At the r2SCAN level, GaS (Pnnm, no. 58) shows a volume of 22.8 Å³/atom. Experiment gives GaS (P63/mmc) a volume of 21.57 Å³/atom (diffraction).
At the r2SCAN level, CaLaO6SbSr (P-1, no. 2) shows a volume of 14.6 Å³/atom.
According to r2SCANh, Li16NiS32Tl15Zn16 (P1, no. 1) has a volume of 20.9 Å³/atom.
According to r2SCAN, Al2Sc2Si2W3 (Pnma, no. 62) has a volume of 16.2 Å³/atom.
At the r2SCAN level, Cu8Ho8IrPb7 (Fmm2, no. 42) (spin polarisation off) shows a volume of 21.6 Å³/atom.
At the r2SCAN level, B90Ta44Y (C2/m, no. 12) shows a volume of 9.2 Å³/atom.
According to r2SCAN, Cu15Ge4 (I-43d, no. 220) has a volume of 12.3 Å³/atom.
According to r2SCAN, WSi (P4/nmm) has a volume of 14.0 Å³/atom.